Computed values

B2 AgLi
functional: CHGNet 0.3.0 (machine-learned potential)
mean atomic volume: 16.3 Å³/atom
experiment: volume 15.90 Å³/atom (diffraction)